Simulation summary

crystal	symmetry	system	experimental value	theory	result
ZnZr$_{4}$N$_{5}$	Pmm2, No. 25	-	-	r²SCAN-L	calculated VBM–CBM gap 0.00 eV
Li$_{4}$Mg$_{2}$GeSi$_{3}$Te$_{4}$S$_{8}$	P1, No. 1	-	-	r²SCAN	crystallographic density D$_{x}$ 3.08 g/cm³; atomization energy per atom 3.65 eV per atom
CaScBO$_{4}$	Pnma, No. 62	-	-	an estimate of Ce³⁺'s light (PBEsol ΔSCF and a learned potential's force constants, scaled to measurement)	estimated E$_{em}$ (Ce³⁺, 5d→4f) 3.11 eV
In$_{3}$TaO$_{7}$	C222$_{1}$, No. 20	-	-	r²SCAN	volume per atom 12.5 Å³ per atom
Si$_{3}$C$_{3}$H	R$\bar{3}$m, No. 166	-	-	r²SCAN+rVV10	ΔH$_{f}$ -0.25 eV per atom
MgRu$_{3}$Os$_{3}$Al$_{2}$Si$_{7}$	P$\bar{1}$, No. 2	(010)-oriented surface	-	r²SCAN+rVV10	electron affinity E$_{ea}$ calculated with a semilocal XC functional 4.21 eV; ionisation potential from a semi-local functional 4.47 eV
MgCdZnAs$_{2}$	P3m1, No. 156	-	-	r²SCAN	ΔH$_{f}$ -0.36 eV per atom
GaAlSb$_{2}$	Pmn2$_{1}$, No. 31	-	-	r²SCAN+rVV10	net magnetic moment μ 0.00 μ_B/atom
Cu$_{2}$BeSiSe$_{2}$S$_{2}$	Pc, No. 7	-	-	HSE	calculated VBM–CBM gap 2.92 eV
ReB2-type MnB$_{2}$	-	-	MnB2 (AlB2 type, P6/mmm): saturation moment per atom = 0.0833 μB (bulk magnetic measurements)	r²SCAN	net magnetic moment μ 0.00 μ_B/atom
WMoO6	P1	-	-	HSE	calculated VBM–CBM gap 3.12 eV
SrSn$_{3}$Nb$_{8}$O$_{24}$	C2, No. 5	-	-	G0W0 with the Bethe-Salpeter equation (from r²SCAN)	calculated optical energy gap from BSE on top of G0W0 3.06 eV; calculated excitonic binding energy entering the optical bandgap 0.33 eV